Simulation summary

Experimentally, AgCl (Fm-3m) has a volume of 21.33 Å³/atom (diffraction). According to r2SCAN meta-GGA, rock-salt AgCl in Fm-3m, No. 225 has a volume of 21.3 Å³ per atom.
According to DFT (PBEsol), B2 IrAl (remark: without LO-TO splitting) has a highest zone-center phonon of 292 cm⁻¹.
At the PET-OMAD-S (machine-learned potential) level, TiRu in R-3m, No. 166 shows a Poisson's ratio (Hill average) of 0.286, a longitudinal speed of sound in a polycrystal of 6.260 km/s, a transverse speed of sound in a polycrystal of 3.429 km/s and an elastic Debye temperature of 471.1 K.
At the DFT (PBEsol) level, SnSi3 in P-4m2 (+1.5% biaxial strain in the (001) plane) shows a transverse speed of sound in a polycrystal of 3.590 km/s and an elastic Debye temperature of 412.8 K.
In the lab, unstrained GaAs (F-43m) shows a volume of 22.59 Å³/atom (diffraction). According to r2SCAN meta-GGA, GaAs (ε_[110] = -1.5%, uniaxial) has a volume of 22.5 Å³ per atom.
At the r2SCAN meta-GGA level, K2O6BrCl in R3m, No. 160 shows an electron effective mass of 0.92 electron masses.
In the lab, Rb (Im-3m) at ambient pressure shows a resistivity of 12.5 μΩ cm (DC). According to r2SCAN meta-GGA, Rb in Im-3m, No. 229 (at p = 1.5 GPa) has a phonon-limited resistivity at 300 K of 2.3 μΩ cm.
According to DFT (PBEsol), Sc2AlN3 in P-3m1, No. 164 (+2% (10-10) biaxial strain) has a lattice constant c of 7.635 Å, a density of 4.172 g/cm³, a mean distance to the nearest neighbour of 2.139 Å, a shortest distance from Sc to its first shell of neighbours of 2.205 Å, a longest distance from Sc to its first shell of neighbours of 2.240 Å and a strain normal to the (10-10) plane of -1.009 %.